PBEsol run on Zr-Nb compound ZrNb4 (space group C2/m) finished: average volume per atom = 18.3 Å³/atom
r²SCAN+D4 run on Br6Cs3Sb (space group Fm-3m) finished: average volume per atom = 46.0 Å³/atom
r2SCAN run on SSiU (space group P4/nmm) (remark: doubtful) finished: average volume per atom = 20.3 Å³/atom [experiment: volume 19.59 Å³/atom (diffraction)]
EAM (force field) run on Ta-W compound Ta5W3 (space group R32), +2% uniaxial deformation along [0001] finished: average volume per atom = 17.5 Å³/atom
PBEsol run on La6WO12 (space group R-3) finished: average volume per atom = 15.6 Å³/atom
r2SCAN run on Lu-Pd compound LuPd4 (space group I4/m) finished: average volume per atom = 16.4 Å³/atom
HSE06 run on Ni-Cu-Al compound Ni2Cu2Al3 (space group I4mm) finished: average volume per atom = 12.2 Å³/atom
PET-OMat-S (machine-learned potential) run on U-Ni-Hg-Sn compound U2NiHgSn2 (space group P-6m2) finished: average volume per atom = 21.8 Å³/atom
PET-MAD-S 1.6+D3(BJ) (machine-learned potential) run on Ba3Ti2O7 (space group Imm2), -1% biaxial strain in the (010) plane finished: average volume per atom = 14.0 Å³/atom
PBEsol run on V2Se3 (space group R-3) finished: average volume per atom = 17.7 Å³/atom
r2SCAN run on BNTi2 (space group Cmcm), +1.5% uniaxial deformation along [010] finished: average volume per atom = 10.2 Å³/atom
Stillinger-Weber (force field) run on Cd4SSe2Te (space group Amm2), at 2 GPa finished: average volume per atom = 27.4 Å³/atom
EAM (force field) run on Al-Cu compound Al3Cu4 (space group I4/mmm), -1% uniaxial deformation along [001] finished: average volume per atom = 13.6 Å³/atom
MACE-MPA-0 (machine-learned potential) run on Co-Pt-Ni compound Co2Pt2Ni3 (space group R3m) finished: average volume per atom = 12.7 Å³/atom
HSE06 run on Ta4Pt5Pd (space group P4/mmm), +3% uniaxial strain along [100] finished: average volume per atom = 16.1 Å³/atom
mBEEF run on Tl2PbBr4 (space group C2/m), -2.4% uniaxial strain along [100] finished: average volume per atom = 38.0 Å³/atom
PBEsol run on zinc indium sulfide Zn5In2S8 (space group I-4m2), -1.6% uniaxial deformation along [110] finished: average volume per atom = 21.0 Å³/atom
PET-OMAD-S (machine-learned potential) run on Pd-Li compound PdLi4 (space group Immm) finished: average volume per atom = 15.7 Å³/atom
SevenNet-0 (machine-learned potential) run on rubidium calcium hydride Rb2CaH4 (space group I4/mmm) finished: average volume per atom = 21.5 Å³/atom [experiment: volume 21.43 Å³/atom (diffraction)]
MEAM (force field) run on CoFe7 (space group Fm-3m) finished: average volume per atom = 11.7 Å³/atom
PBEsol run on Cs-Au-Bi compound Cs2AuBi (space group Cmcm), (001)-plane biaxial strain: -1.5% finished: average volume per atom = 41.7 Å³/atom
HSE06 run on lead molybdenum oxide Pb3MoO6 (space group C2/m) finished: average volume per atom = 15.5 Å³/atom
PBEsol run on Ge2S3TeZn2 (space group Cm) finished: average volume per atom = 20.5 Å³/atom
GFN1-xTB (tight binding) run on Sn (space group Pm-3n) finished: average volume per atom = 19.9 Å³/atom [experiment: Sn (I41/amd): volume 27.05 Å³/atom (diffraction)]